First-principles data

DFT (r2SCAN) run on GeO₄Zr (space group No. 119), +3% biaxial strain in the (110) plane finished: theoretical band gap = 3.4 eV
DFT (PBEsol) run on spinel CdCr₂O₄ (space group No. 227) finished: density = 5.912 g/cm³, mean distance to the nearest neighbour = 2.014 Å, lattice constant a = 8.573 Å, mean distance from the O site to its 4 nearest neighbours = 2.030 Å; vs lab value: density 5.79 g/cm³ (cubic, 290 K), a = 8.567 Å (spinel)
DFT (PBEsol) run on Al₂InN₃ (space group No. 9), -0.75% biaxial strain in the (001) plane finished: hole mass (harmonic mean over directions) = 0.722 m_e, energy relative to the unstrained cell = 1.688 meV/atom, mean in-plane stress, positive in tension = -2.911 GPa
DFT (r2SCAN) run on BrClCs₂I₄Sn (space group No. 107), +3% biaxial strain in the (001) plane finished: theoretical band gap = 1.0 eV
DFT (PBEsol) run on LaRu₃Si₂ (space group No. 191), +2.4% biaxial strain in the (0001) plane finished: lattice constant a = 5.744 Å, lattice constant c = 3.455 Å, density = 8.382 g/cm³, mean distance to the nearest neighbour = 2.548 Å, shortest distance from Si to its first shell of neighbours = 2.394 Å, longest distance from Si to its first shell of neighbours = 2.394 Å; vs lab value: unstrained LaRu3Si2 (P6/mmm): a = 5.676, c = 3.558 Å (powder XRD at room temperature)
optB88-vdW run on MoSeTe (space group No. 187), +1.5% uniaxial strain along [1-100] finished: volume = 24 Å³ per atom
DFT (PBE) run on PtRu₃Si₅V (space group No. 99) finished: density of states within about 0.2 eV of the Fermi level = 0.388 states/eV per atom
DFT (LDA) run on Co₂IrRu (space group No. 12), +0.8% uniaxial strain along [010] finished: magnetic moment = 0.6 μB per atom